{"formula": "ordered Ge₀.₁₂₅Si₀.₈₇₅", "sg": "P4̄m2", "xc": "Tersoff (force field)", "remark": "without LO-TO splitting", "ω_max(Γ) [cm⁻¹]": 529}
{"formula": "ScB₂N₃", "sg": "C2/m", "case": "lattice parameters set to AlB₂N₃ values", "xc": "r²SCAN+rVV10", "remark": "doubtful: the cells may differ in a second way, such as a distortion that only some of them made, so their differences needn't come from the stated change", "hole effective mass m_h* harmonically averaged over directions [m_0]": 1.887}
{"formula": "Pb4S2SeTe", "sg": "Pm", "xc": "r²SCAN+rVV10", "remark": "doubtful", "hole effective mass m_h* harmonically averaged over directions [m_0]": 0.293}
{"formula": "Nb₆Cr₃Ni₃C₂", "sg": "Imm2", "xc": "PBE", "magnetic moment [Bohr magnetons per atom]": 0.00}
{"formula": "CrFeCl4", "sg": "Cm", "case": "+1.2% biaxial strain in the (001) plane", "xc": "rev-vdW-DF2", "V/N [A^3/atom]": 21.3}
{"formula": "Ti2PdNiSi4", "sg": "Pm", "case": "+3.6% uniaxial strain along [001], other dimensions held", "xc": "r²SCAN", "electronic density of states near the Fermi level (within about 0.2 eV) [states/eV per atom]": 0.441}
{"formula": "Ag₄Bi₃Sb", "sg": "P6̄m2", "xc": "PBEsol", "electronic density of states near the Fermi level (within about 0.2 eV) [states/eV per atom]": 0.442}
{"formula": "HfSiSe", "sg": "P4/nmm", "case": "on the lattice of HfSiTe", "xc": "LDA (VWN)", "electronic density of states near the Fermi level (within about 0.2 eV) [states/eV per atom]": 0.163}
{"formula": "Zn4GeSi3N8", "sg": "P-4", "case": "+1.6% biaxial strain in the (110) plane", "xc": "r²SCAN", "strain energy per atom [meV per atom]": 7.056, "avg. in-plane stress (+ = tension) [GPa]": 6.768}
{"formula": "TmCoSi", "sg": "Pnma", "xc": "PBE", "a [angstrom]": 6.749, "b [angstrom]": 4.126, "c [angstrom]": 6.967}
{"formula": "NaAg₃Cl₄", "sg": "P4̄3m", "xc": "GFN1-xTB (tight binding)", "incompressibility [GPa]": 30}
{"formula": "LaLuAl2O6", "sg": "P-3m1", "xc": "HSE06@PBE", "computed direct gap E_g,dir [eV]": 5.395}
{"formula": "ZrSSe", "case": "2D slab", "xc": "PET-OMat-S (machine-learned potential)", "enthalpy of formation [eV/atom]": -1.46}
{"formula": "willemite-II Si₃N₄", "case": "-1.5% (111) biaxial strain", "xc": "GFN1-xTB (tight binding)", "strain energy per atom [meV per atom]": 6.449, "avg. in-plane stress (+ = tension) [GPa]": -6.711}
{"formula": "dhcp Al", "sg": "P6₃/mmc", "case": "+3% (0001) biaxial strain, out-of-plane dimension fixed", "xc": "PET-OMat-S (machine-learned potential)", "strain energy per atom [meV per atom]": 14.24, "avg. in-plane stress (+ = tension) [GPa]": 4.837}
{"formula": "Rb₄VS₄", "sg": "P4̄3m", "case": "-2% (110) biaxial strain", "xc": "PBE", "V/N [A^3/atom]": 32.8}
{"formula": "In2GaAl2P5", "sg": "Cm", "xc": "SCAN", "remark": "doubtful", "electron effective mass [m_0]": 0.40}
{"formula": "RbOH", "sg": "Cmcm", "xc": "PBE", "V/N [A^3/atom]": 18.5}
{"formula": "BaCaTi₂O₆", "sg": "P4/mmm", "case": "+1.5% (001) biaxial strain, out-of-plane dimension fixed", "xc": "PET-MAD-S 1.6+D3(BJ) (machine-learned potential)", "lowest optical-branch frequency at the BZ center (negative for an imaginary mode) [cm⁻¹]": -189.6}
{"formula": "TaNbAsP", "sg": "Imm2", "case": "-1.2% (010) biaxial strain", "xc": "PBEsol", "electronic density of states near the Fermi level (within about 0.2 eV) [states/eV per atom]": 0.162, "average Fermi velocity [10⁵ m/s]": 3.504, "strain energy per atom [meV per atom]": 4.208, "avg. in-plane stress (+ = tension) [GPa]": -3.398}
{"formula": "ScGaAl2N4", "sg": "P-42m", "xc": "r²SCAN", "computed energy band gap [eV]": 3.58}
{"formula": "ordered Ge₀.₇₅Si₀.₂₅", "sg": "Pmn2₁", "case": "+1.5% [001] uniaxial strain", "xc": "MACE-MPA-0 (machine-learned potential)", "strain energy per atom [meV per atom]": 1.842, "tension-positive uniaxial stress [GPa]": 1.725}
{"formula": "BiSbSeTe2", "case": "sheet", "xc": "PBE", "remark": "doubtful", "electron affinity χ [eV]": 4.50}
{"formula": "rhombohedral BiFeO₃", "case": "+1% [0001] uniaxial strain", "xc": "MACE-MPA-0 (machine-learned potential)", "V/N [A^3/atom]": 13.2, "expt.": "unstrained BiFeO3 (R3c): volume = 12.40 Å³/atom (10 K, diffraction)"}